First-principles data

Am₃N₂ (P3̄m1, #164)
functional: r2SCAN+rVV10
mean atomic volume: 19 Å^3/atom

Ta₄W₃ (I4/mmm, #139)
functional: r²SCAN
mean atomic volume: 17 Å^3/atom

RbTlIrF₆ (P3̄1c, #163)
functional: r²SCAN
mean atomic volume: 18 Å^3/atom

LaCoZn₂ (R3m, #160)
functional: r²SCAN
mean atomic volume: 20 Å^3/atom

CeCrGe₃ (P6₃/mmc, #194)
functional: r²SCAN
mean atomic volume: 19 Å^3/atom
expt.: volume 18.74 Å³/atom (295 K, diffraction)

Ag₃TaF₈ (C222, #21)
functional: r2SCAN+rVV10
mean atomic volume: 17 Å^3/atom

BiGaAsO6 (P-31c)
functional: r²SCAN
mean atomic volume: 11 Å^3/atom

Tc₂H (P3̄m1, #164)
functional: r²SCAN
mean atomic volume: 10 Å^3/atom

SrLa₃Te₄ (Cmmm, #65)
functional: r2SCAN+rVV10
mean atomic volume: 34 Å^3/atom

ZrPt₇ (I4/mmm, #139)
functional: r²SCAN
mean atomic volume: 16 Å^3/atom

Sr₂Pt₃AuSn₄ (P4̄m2, #115)
functional: r²SCAN
mean atomic volume: 24 Å^3/atom

BaPtZn₃ (Pm3̄m, #221)
functional: r²SCAN
mean atomic volume: 23 Å^3/atom

Na₂Cd₃Si₃O₁₀ (C2/c, #15)
functional: r²SCAN
mean atomic volume: 13 Å^3/atom
expt.: volume 12.45 Å³/atom (diffraction)

NbCo₄Ir (F4̄3m, #216)
functional: r²SCAN
mean atomic volume: 12 Å^3/atom

La₃CoSi₂ (Pnma, #62)
functional: r²SCAN
mean atomic volume: 25 Å^3/atom

RhAsO₄ (Cmmm, #65)
functional: r²SCAN
mean atomic volume: 10 Å^3/atom

Pd₃Zn₃Al (R3̄m, #166)
functional: r²SCAN
mean atomic volume: 15 Å^3/atom

Fr₂NaInBr₆ (Fm3̄m, #225)
functional: r2SCAN+rVV10
mean atomic volume: 34 Å^3/atom

Au₅Sb (C2/m, #12)
functional: r²SCAN
mean atomic volume: 19 Å^3/atom

CsBeCl3 (C2/m)
functional: r2SCAN+rVV10
mean atomic volume: 27 Å^3/atom

YTiB₄ (P6/mmm, #191)
functional: r²SCAN
mean atomic volume: 10 Å^3/atom

Rb₂CeF₆ (Immm, #71)
functional: r²SCAN
mean atomic volume: 19 Å^3/atom

C13H4F5N (P-1)
functional: r2SCAN+rVV10
mean atomic volume: 10 Å^3/atom
expt.: volume 11.20 Å³/atom (296 K, diffraction)

NiPtAs₄ (P2₁/c, #14)
functional: r²SCAN
mean atomic volume: 17 Å^3/atom

ScZr₂NiAg₂Al₃ (Amm2, #38)
functional: r²SCAN
mean atomic volume: 18 Å^3/atom

C₁₂H₂₁NO₂ (Cc, #9)
functional: r2SCAN+rVV10
mean atomic volume: 8 Å^3/atom

C₇H₅F₂NO (P2₁, #4)
functional: r2SCAN+rVV10
mean atomic volume: 10 Å^3/atom
expt.: volume 10.34 Å³/atom (123 K, diffraction)

MnFeAlS₄ (P4₁22, #91)
functional: r²SCAN
mean atomic volume: 18 Å^3/atom

AuCu3-type LaBi₃
functional: r2SCAN+rVV10
mean atomic volume: 31 Å^3/atom

La₃B₂N₃ (P2/m, #10)
functional: r²SCAN
mean atomic volume: 16 Å^3/atom

Ta₃TeI₇ (P6₃mc, #186)
functional: r2SCAN+rVV10
mean atomic volume: 32 Å^3/atom

Ca2PdAlO6 (P21/c)
functional: r²SCAN
mean atomic volume: 11 Å^3/atom